Q: What does r2SCAN meta-GGA give for TlPbRbBr6 (No. 149) (+0.75% equibiaxial strain in (11-20))?
A: The strain normal to the (11-20) plane is -0.880 %.

Task: estimate the r2SCAN meta-GGA result for AlBN2 (No. 115) (at a pressure of 5 GPa) (remark: without LO-TO splitting).
Answer: top optical phonon 968 cm⁻¹

Q: What does PBEsol+DMFT give for IrFe5 (No. 65)?
A: The calculated band gap is 0.00 eV.

Q: What does DFT (PBEsol) give for PbCaAgNaCl6 (No. 146)?
A: The mean electron mass is 1.30 electron masses.

Task: estimate the BEEF-vdW result for Ag2BaSiSTe3 (No. 8).
Answer: energy of formation -0.63 eV per atom

Task: estimate the BEEF-vdW result for ordered CsAuZnTe1.5Se0.5 (No. 8).
Answer: hole mass (harmonic mean over directions) 0.675 m_e and energy of mixing from CsAuZnSe2 and CsAuZnTe2 in the Cmme structure 3.124 meV/atom

When unstrained CuAlS2 (I-42d) is measured, the volume is 18.57 Å³/atom (diffraction).
Task: estimate the vdW-DF-C09 result for CuAlS2 (copper aluminum sulfide) (No. 194) (uniaxially strained by +2.4% along [11-20]).
Answer: volume 18.8 Å³ per atom

Q: What does r²SCAN+SOC give for Au3Pt (No. 25)?
A: The density of states within about 0.2 eV of the Fermi level is 0.425 states/eV per atom and the mean Fermi velocity is 7.148 10⁵ m/s.

Q: What does r2SCAN meta-GGA give for ordered Cd0.2Hg0.6Zn0.2S (No. 160)?
A: The volume is 24.5 Å³ per atom.

Q: What does rSCAN give for In3AlS6 (Cm) (+2.4% shear strain between [100] and [010]) (remark: doubtful: the cells may differ in a second way, such as a distortion that only some of them made, so their differences needn't come from the stated change)?
A: The calculated smallest direct gap is 1.316 eV.

Task: estimate the DFT (PBEsol) result for Y2MgGeO6 (No. 148).
Answer: bulk modulus 137 GPa

Task: estimate the r2SCAN meta-GGA result for SnMg6S8 (No. 225).
Answer: lowest optical phonon at the zone centre (negative if imaginary) 110.5 cm⁻¹, mean electronic relative permittivity 5.128, long-wavelength refractive index (mean over directions) 2.265 and birefringence (extraordinary less ordinary index) 0.000

Task: estimate the r²SCAN+rVV10 result for WSn3S6Se2 (No. 156) (remark: without LO-TO splitting).
Answer: top optical phonon 371 cm⁻¹

Q: What does DFT (PBEsol) give for Y3MoO6 (R-3)?
A: The energy of formation is -3.08 eV per atom.

Q: What does PBEsol+D3(BJ) give for B3P2Sb (Imm2) (+3.6% uniaxial strain along [100])?
A: The calculated band gap is 0.45 eV.

Q: What does MS0 give for RhAl (rhodium aluminide) (No. 123)?
A: The volume is 13.1 Å³ per atom.